* AlTaZr2 in P4/mmm: r²SCAN plasma frequency 4.26 eV, rms Fermi velocity 3.66 ×10⁵ m/s, resistivity times mean free path 10.6 ×10⁻¹⁶ Ω m², lowest plasma frequency 2.62 eV, highest plasma frequency 4.88 eV, resistivity times mean free path along best axis 8.25 ×10⁻¹⁶ Ω m²
* B6Ba7O18Zr in R-3: r²SCAN mean Bader charge (Ba) 1.63 e, mean Bader charge (Zr) 2.71 e, mean Bader charge (B) 2.39 e, mean Bader charge (O) -1.58 e
* As2AuSn4 in P-1: r2SCAN+rVV10 interband ε2 (0.5 eV) 79, interband ε2 (0.75 eV) 64, interband ε2 (1 eV) 53, interband ε2 (1.25 eV) 43, interband ε2 (1.5 eV) 36, interband ε2 (2 eV) 25
* CaGa4Ru in Pmma: r²SCAN quadrupole coupling size (Ru) 19.5 MHz, highest NQR line (Ru) 5.25 MHz
* La2Rh4Sb3Ti in P-4m2: r²SCAN magnetisation 0.10 T, spin polarisation at Fermi level 30 %
* BaLaAgSi3 in Fmmm: r²SCAN states at the Fermi level per eV per atom of its element (Ba 5d) 0.99, states at the Fermi level per eV per atom of its element (La 5d) 1.00, states at the Fermi level per eV per atom of its element (La 4f) 0.11, states at the Fermi level per eV per atom of its element (Ag 4d) 0.053, states at the Fermi level per eV per atom of its element (Si 3p) 0.26
* C7H9BrClNO4 in P-1: r2SCAN+rVV10 electrons per atom (filled shells, C 2p) 2.8, band centre from the valence band top (filled shells, C 2p) -4.44 eV, electrons per atom (filled shells, H 1s) 0.6, band centre from the valence band top (filled shells, H 1s) -5.79 eV, electrons per atom (filled shells, O 2p) 4.7, band centre from the valence band top (filled shells, O 2p) -3.68 eV
* NaGa2Br3 in I4/mmm: r2SCAN+rVV10 electrons per atom (filled shells, Ga 4s) 1.9, band centre from the valence band top (filled shells, Ga 4s) -3.63 eV, electrons per atom (filled shells, Ga 4p) 1.0, electrons per atom (filled shells, Br 4p) 5.4, band centre from the valence band top (filled shells, Br 4p) -3.05 eV
* CuPd6V in P4/mmm: r²SCAN plasma frequency 3.81 eV, rms Fermi velocity 2.92 ×10⁵ m/s, resistivity times mean free path 11.3 ×10⁻¹⁶ Ω m², lowest plasma frequency 2.57 eV, highest plasma frequency 4.30 eV, resistivity times mean free path along best axis 9.28 ×10⁻¹⁶ Ω m²
* AgAs4Pt3Sr2 in P-4m2: r²SCAN plasma frequency 3.91 eV, rms Fermi velocity 6.86 ×10⁵ m/s, resistivity times mean free path 22.8 ×10⁻¹⁶ Ω m², lowest plasma frequency 2.71 eV, highest plasma frequency 4.39 eV, resistivity times mean free path along best axis 18.2 ×10⁻¹⁶ Ω m²
* CoSb4SnTi10 in I422: r²SCAN shear modulus 67.9 GPa, Young's modulus 173 GPa, Poisson ratio 0.27, density 6.63 g/cm³, hydrostatic bulk modulus 125 GPa, universal anisotropy index 0.28
* As3K2Mn3O12 in C2/c: HSE calculated band gap 0.00 eV
* AuLiNd4O8 in Cmmm: r²SCAN hole mass (along c) 1.8 m_e, hole mass (along a) 2.1 m_e
* Pt2Sc in C2/m: r²SCAN shear modulus 75.7 GPa, Young's modulus 200 GPa, Poisson ratio 0.32, density 14.7 g/cm³, hydrostatic bulk modulus 184 GPa, universal anisotropy index 0.49
* Ge8SSe7 in P-1: r2SCAN with spin–orbit coupling valence spin splitting 0.00 meV, valence spin splitting coefficient α 0.00 eV Å, conduction spin splitting 0.00 meV, conduction spin splitting coefficient α 0.00 eV Å
* Y2RuRhGe2 in Pmc21: r²SCAN mean Bader basin volume (Y) 15.1 Å³, mean Bader basin volume (Ru) 21.6 Å³, mean Bader basin volume (Rh) 21.8 Å³, mean Bader basin volume (Ge) 19.3 Å³
* IrPtRuTi in Pmmm: r²SCAN mean Bader charge (Ti) 1.60 e, mean Bader charge (Ru) -0.12 e, mean Bader charge (Ir) -0.66 e, mean Bader charge (Pt) -0.82 e
* Pd6ZnIn3 in P21/m: r²SCAN field gradient Vzz (Zn) -1.55 ×10²¹ V/m², field gradient's asymmetry (Zn) 0.65, quadrupole coupling size (Zn) 4.57 MHz, highest NQR line (Zn) 1.28 MHz
* barium chromate(VI) in Cmcm: r²SCAN volume 17.9 Å³/atom; vs experimental value: BaCrO4 (Pnma): volume = 15.38 Å³/atom (diffraction)
* As3GeNi4Y2 in P-4m2: r²SCAN electrons per atom (filled shells, Ge 4p) 2.9, band centre from the Fermi level (filled shells, Ge 4p) -4.11 eV, electrons per atom (filled shells, As 4s) 1.6, band centre from the Fermi level (filled shells, As 4s) -12.20 eV, electrons per atom (filled shells, As 4p) 3.8, band centre from the Fermi level (filled shells, As 4p) -4.57 eV
* Y2W2C3 in C2/m: r²SCAN nearest neighbours (W–C) 2.03 Å, nearest neighbours (Y–C) 2.43 Å
* Pt3Si in Pnma: r²SCAN field gradient Vzz (Si) -2.08 ×10²¹ V/m², field gradient's asymmetry (Si) 0.90
* NiCr11S16 in P-1: r²SCAN mean Bader charge (Ni) 0.79 e, mean Bader charge (Cr) 1.35 e, mean Bader charge (S) -0.98 e
* Ir2Li6O7 in P-1: r²SCAN electron mass (at 9° from c) 2.0 m_e, electron mass (at 4° from [110]) 5.5 m_e, electron mass (at 15° from [1−10]) 23 m_e